Mg4ZnHgAs4 (P3m1), -1.5% uniaxial strain along [0001] by LDA (remark: doubtful: the gap is so narrow that the bands may be crossed or inverted) => calculated VBM–CBM gap 0.08 eV
C7H7NO2S4 (P21/c, monoclinic), under 1 GPa by MGGAC => average electron effective mass 3.07 m_e
MnPt2Ni4 (C2/m, monoclinic) by PET-OMat-S (machine-learned potential) => lowest Γ-point phonon frequency excluding acoustic modes (imaginary reported as negative) 93.39 1/cm
Cr2Co3Cu (P4/mmm, tetragonal) by SevenNet-0 (machine-learned potential) => C44 78.17 GPa, Poisson's ratio from the Hill-averaged bulk and shear moduli 0.362, longitudinal wave velocity of the polycrystalline aggregate 5.155 km/s, S-wave velocity of the polycrystalline material 2.399 km/s, θ_D from the mean sound velocity 360.1 K
Na3TaSe4 (I-42m, tetragonal) by SCAN => calculated VBM–CBM gap 2.59 eV
Mn3Ga (P63/mmc, hexagonal), under 4 GPa by PBEsol+DMFT (remark: not the ground state) => maximum long-time d-shell magnetic moment in the paramagnetic phase 1.367 μ_B, highest instantaneous on-site magnetic moment of the d electrons 2.357 μ_B, quasiparticle mass enhancement 1/Z 3.074
AuAgSn4 (Imma) by r2SCAN (remark: doubtful: the cells may differ in a second way, such as a distortion that only some of them made, so their differences needn't come from the stated change) => E − E(P4/mmm ordering) -3.638 meV per atom
CaAlCuS3 (Cmcm, orthorhombic) by MACE-MPA-0 (machine-learned potential) => average volume per atom 17.9 Å³/atom
Pt2Ni3Sn4 (P3m1, trigonal) by LDA => average volume per atom 16.8 Å³/atom
GeH3Cl (Cmc21), -1% biaxial strain in the (001) plane by LDA => average electron effective mass 0.54 m_e
Sr2N (R-3m, rhombohedral) by rVV10 => DOS within ~0.2 eV of E_F 0.354 states/eV per atom, mean Fermi velocity ⟨v_F⟩ 4.332 10⁵ m/s
Föppl-structure LiO, under uniaxial strain of +1.5% in the [1-100] direction by PBEsol (remark: doubtful) => hole effective mass (harmonic mean over directions) 2.275 m_e
Hf3CN2 (C2/m, monoclinic), C2/m ordered phase, 44% dissimilar pairs by PET-OMat-S (machine-learned potential) => total energy minus that of the C2/m configuration in which 50% of pairs are unlike -2.012 meV per atom
W3TaS2Se4Te2 (P3m1), P3m1 order with 8% unlike pairs by HSE06+D3(BJ) => DOS within ~0.4 eV of E_F 0.141 states/eV per atom
TiNi5 (C2/m, monoclinic) by PBEsol => bulk modulus 220 GPa
Ti2Nb3Co5 (P4/mmm, tetragonal) by PBEsol+SOC => calculated VBM–CBM gap 0.00 eV
Zr4CoSe8 (C2/m, monoclinic) by HSE06 => magnetic moment per atom 0.15 Bohr magnetons per atom
Rb2CdSnTe4 (I-42m) by PBEsol => hole effective mass (harmonic mean over directions) 0.697 m_e, shear modulus (VRH average) 9.51 GPa, VRH-averaged elastic modulus E 24.21 GPa, C11 30.34 GPa, C12 11.12 GPa
Ca2Se3 (P-1, triclinic) by LDA => enthalpy of formation -1.55 eV/atom
PdPbI6 (R-3m), +1.5% biaxial strain in the (0001) plane by r2SCAN => average volume per atom 43.7 Å³/atom
In4AlP4Sb (Imm2, orthorhombic), under 4 GPa by MGGAC => median photon energy of the optical transitions 5.011 eV
CoGaAl2 (Cmcm) by HSE06 => enthalpy of formation -0.19 eV/atom
C6H2Br2N2O (P212121), at 4 GPa by rVV10 => average electron effective mass 3.30 m_e
Sr2Bi2O2S3 (C2/m, monoclinic) by MACE-MPA-0 (machine-learned potential) => average volume per atom 23.6 Å³/atom
ZrTiTe4 (P2/m), -2% uniaxial strain along [001] by LDA => energy relative to the unstrained structure 2.770 meV per atom, σ_uniaxial (tensile > 0) -1.643 GPa
AuNaS (Cmcm, orthorhombic), lattice fixed to that of AuCuS by PBEsol => ⟨d_NN⟩ 2.283 Å, average distance from the Na site to its 3 nearest neighbors 2.284 Å
MgZnO2 (R-3m) by HSE06@PBE => calculated VBM–CBM gap 4.46 eV; vs measured: MgZnO2 (alloy, P63mc): band gap = 4.5 eV (film)
ScAgSe2 (P3m1) by r2SCAN => average electron effective mass 0.89 m_e
BeHg6Te7 (R3, rhombohedral) by HSEsol => calculated minimum direct band gap 0.414 eV
InMgSb (R3m) by r2SCAN => average volume per atom 27.6 Å³/atom
In3Sc2N5 (C2/m) by r2SCAN => hole effective mass (harmonic mean over directions) 0.462 m_e
Ti6Y2N (P-3m1, trigonal) by r2SCAN+SOC => DOS within ~0.2 eV of E_F 1.020 states/eV per atom